{"compound": "trigonal LuZrPd2Sb2", "space_group": "P-3m1, #164", "method": "HSE06 hybrid DFT", "theoretical band gap [eV]": 0.00}
{"compound": "orthorhombic Zr2TiGeO8", "space_group": "Pmmm, #47", "method": "r2SCAN meta-GGA", "theoretical band gap [eV]": 1.69}
{"compound": "Sn3SeS2", "space_group": "C2/m", "method": "HSE06 hybrid DFT", "theoretical band gap [eV]": 0.00}
{"compound": "BN", "space_group": "Fmm2", "system": "-1% biaxial strain in the (010) plane", "observed": "unstrained BN (phase not stated): band gap 6.4 eV (300 K, indirect)", "method": "DD-PBE0", "theoretical band gap [eV]": 5.34}
{"compound": "rhombohedral Ba2AgO2F", "space_group": "R-3m, #166", "method": "HSE06 hybrid DFT", "theoretical band gap [eV]": 4.08}
{"compound": "monoclinic ordered Si0.75Ge0.25O2", "space_group": "Cc, #9", "method": "r2SCAN meta-GGA", "theoretical band gap [eV]": 5.59}
{"compound": "cubic strontium titanium oxide", "system": "applied [110]–[001] shear of +1.12%", "observed": "unstrained SrTiO3 (Pm-3m): band gap 3.2 eV (298 K)", "method": "PBEsol+U", "theoretical band gap [eV]": 2.31}
{"compound": "rhombohedral ScV3O6", "space_group": "R3, #146", "method": "HISS", "remark": "doubtful", "theoretical band gap [eV]": 3.17}
{"compound": "orthorhombic ordered Mg0.25Zn0.75O", "space_group": "Cmmm, #65", "system": "under uniaxial strain of -2.4% in the [100] direction", "observed": "Mg0.25Zn0.75O (alloy, wurtzite, P63mc): band gap 3.8 eV (film, 300 K, optical absorption)", "method": "PBE0", "theoretical band gap [eV]": 3.87}
{"compound": "trigonal BaLaZn2Si2", "space_group": "P-3m1, #164", "method": "HSE03", "theoretical band gap [eV]": 0.00}
{"compound": "cubic BaSrAuAs", "space_group": "F-43m, #216", "system": "fixed BaSrAuSb cell", "method": "M06-2X", "theoretical band gap [eV]": 2.74}
{"compound": "rhombohedral CoNbO3", "space_group": "R-3, #148", "method": "HSE06 hybrid DFT", "remark": "not the ground state", "theoretical band gap [eV]": 1.28}
{"compound": "trigonal ZrRuI6", "space_group": "P31m, #157", "method": "vdW-DF2", "theoretical band gap [eV]": 1.04}
{"compound": "Li3As", "space_group": "P63/mmc", "method": "HSE06 hybrid DFT", "theoretical band gap [eV]": 1.19}
{"compound": "trigonal BaSrGa4O8", "space_group": "P-31m, #162", "system": "fixed BaSrAl4O8 cell", "method": "r²SCAN+D3(BJ)-ATM", "theoretical band gap [eV]": 3.84}
{"compound": "tetragonal Co3RhSi8", "space_group": "P422, #89", "method": "vdW-DF3-opt1", "theoretical band gap [eV]": 0.00}